Calculated properties

SrPdSiGe2 in Fmm2; GGA-PBEsol; volume: 19.5 Å³ per atom
PtGe (platinum monogermanide) in P213, #198; MACE-MPA-0 (machine-learned potential); volume: 16.6 Å³ per atom [experimental value: PtGe (Pnma): volume = 16.14 Å³/atom (diffraction)]
In3BAs3Sb in Pmm2, #25; GGA-PBEsol; volume: 25.1 Å³ per atom
HfNb2Mo3N6 in P312, #149; MACE-MPA-0 (machine-learned potential); volume: 10.7 Å³ per atom
TiTaAgAl in Pmmm, #47; HSE; volume: 16.6 Å³ per atom
rock-salt lead(II) selenide; r2SCAN+rVV10; volume: 28.9 Å³ per atom [experimental value: volume = 28.71 Å³/atom (diffraction)]
LiAgTe in F-43m, #216; SCAN0; volume: 22.4 Å³ per atom
Co2Al3Si in Pn-3m, #224; DFT-LDA; volume: 13.7 Å³ per atom
Hg2ZnSeTe2 in Imm2, #44, ε_[100] = -1.2%, uniaxial; GGA-PBEsol; volume: 30.1 Å³ per atom
CsCuO in Cmcm, #63; AM05; volume: 25.1 Å³ per atom [experimental value: volume = 25.60 Å³/atom (diffraction)]
Ca2Cu2SbAs in Imma, #74; DFT-LDA; volume: 19.9 Å³ per atom
In3Al4P4As3 in R3m; mBEEF; volume: 23.6 Å³ per atom
PtAg3 in Pm-3m, +1% uniaxial strain along [001]; MACE-MPA-0 (machine-learned potential); volume: 17.3 Å³ per atom
AlNbO4 (aluminium niobate) in Cmmm, #65, biaxially strained by +2% in the (100) plane; TM; volume: 10.7 Å³ per atom
TaMoSi2C4 in P3m1, #156, under 4 GPa; r2SCAN+SOC; volume: 11.8 Å³ per atom
BaSr4N2S2 in C2/m, #12; HSE; volume: 26.0 Å³ per atom
KLu2FeO6 in R-3; GGA-PBEsol; volume: 13.5 Å³ per atom
ordered Hg0.5Zn0.5S in Cm, #8; PET-OMat-S (machine-learned potential); volume: 23.3 Å³ per atom
NiRhCo8 in P4/m; BEEF-vdW; volume: 11.4 Å³ per atom
Cu4TiTe4 in I-42m, -0.75% uniaxial strain along [110]; PET-MAD-S 1.6 (machine-learned potential); volume: 23.8 Å³ per atom
wolframite-type scandium orthoniobate; r2SCAN-L; volume: 11.7 Å³ per atom
Hf2CrN in P-3m1, #164; PET-OMat-S (machine-learned potential); volume: 15.4 Å³ per atom
CaSiTeO6 in P-6c2, +3% uniaxial strain along [0001]; r²SCAN; volume: 12.2 Å³ per atom
MnNi7 in Fm-3m, #225, biaxially strained by -1.5% in the (001) plane; r²SCAN; volume: 10.7 Å³ per atom
CsK3S2 in P-4m2; GAM; volume: 38.4 Å³ per atom
Sc4TiNbIn6 in I4/mmm, #139; r²SCAN; volume: 21.1 Å³ per atom
ordered AlSb0.25As0.75 in P21, #4; GGA-PBEsol; volume: 22.2 Å³ per atom
Na2LiInBr2Cl4 in P1, -0.8% uniaxial strain along [100]; GGA-PBEsol; volume: 26.3 Å³ per atom
Al3TiRh4 in P4/mmm; r2SCAN+D3(BJ)-ATM; volume: 13.5 Å³ per atom
In2AsBi in I-42d, #122; LAK; volume: 35.4 Å³ per atom
LiBaTlSb2 in I-4m2, #119; GGA-PBEsol; volume: 30.0 Å³ per atom
Al5N2As3 in I-4m2, #119; PET-OMat-S (machine-learned potential); volume: 17.2 Å³ per atom